DFT results

With v2-sregTM, we obtain for MnS (I-4m2, No. 119) a theoretical E_gap of 1.1 eV.
With PBEsol, we obtain for MgO4Zn3 (R3m, No. 160) a theoretical E_gap of 1.0 eV. In experiments on MgO4Zn3 (alloy, P63mc), the band gap is 3.83 eV (film, optical absorption).